Relaxed structures from a DFT study of Si on Nb's site in Nb2O5 (C2/c)

They can include metastable forms and reference structures, such as a clean host or a free molecule. Learned potentials proposed many of the starting structures, and made any amorphous part.

A periodic cell (Nb19O50Si, charge +2, atomic moments summing to 0.9 μB), relaxed in r2SCAN with forces of up to 0.69 eV/Å left:
70
Lattice="6.3972 -7.3394 0.0298 -7.8231 -2.4465 5.3619 -4.9713 -7.3394 -5.4214" pbc="T T T"
Nb -0.652 -13.512 -4.088
Nb -3.416 -10.992 -4.119
O -5.393 -7.077 -4.066
Si -3.805 -7.309 -3.68
O -1.78 -14.995 -3.353
O -1.735 -10.134 -3.423
O -4.137 -8.996 -3.062
O -0.699 -12.507 -2.558
O -7.084 -9.996 -2.511
O -0.771 -7.65 -2.498
O -3.355 -6.893 -2.13
O -3.249 -11.772 -2
O 3.131 -9.489 -2.046
O 0.45 -10.295 -1.461
Nb -1.378 -10.97 -1.371
Nb -7.841 -8.456 -1.371
Nb -1.478 -6.062 -1.407
Nb 2.123 -6.057 -1.35
Nb -4.255 -13.243 -1.258
O -6.063 -12.679 -1.309
O -6.043 -7.797 -1.29
O 0.333 -5.391 -1.251
Nb -4.311 -8.646 -1.157
Nb 2.198 -10.776 -0.912
O -2.483 -14.265 -0.673
O -8.871 -11.862 -0.739
O -2.439 -9.42 -0.709
O 3.906 -6.982 -0.68
O -2.48 -4.507 -0.669
O -5.006 -10.187 -0.271
O -4.971 -5.178 -0.302
O 1.386 -2.743 -0.251
O -4.949 -15.13 -0.201
O 1.411 -7.61 -0.162
O -7.814 -14.42 0.138
O -1.386 -11.904 0.157
O -7.875 -9.474 0.169
O -1.487 -7.063 0.159
O -1.497 -2.189 0.157
O -3.97 -7.681 0.61
O -3.981 -12.62 0.707
O -10.43 -10.22 0.658
O 2.444 -5.228 0.68
O -4.016 -2.739 0.765
O -5.097 -15.238 1.126
O -6.765 -11.8 1.312
Nb -8.524 -10.997 1.286
Nb -2.109 -8.589 1.333
O -6.705 -6.842 1.325
Nb -8.532 -6.169 1.343
Nb -4.973 -6.081 1.317
Nb -5.01 -11.071 1.431
O -0.347 -9.321 1.382
Nb -2.018 -3.693 1.416
Nb 1.34 -8.355 1.495
O -0.263 -4.335 1.524
O -3.22 -10.105 1.995
O -3.135 -5.208 1.989
O -9.333 -7.632 2.108
O -5.759 -9.521 2.472
O -5.664 -4.559 2.453
O 0.611 -6.976 2.619
O -8.514 -5.058 2.82
O -2.146 -7.585 2.86
O -4.671 -6.971 3.332
O -4.661 -2.043 3.384
Nb -2.812 -10.948 4.018
Nb -2.885 -6.081 4.028
Nb -5.667 -3.576 4.007
O -1.07 -10.203 4.081
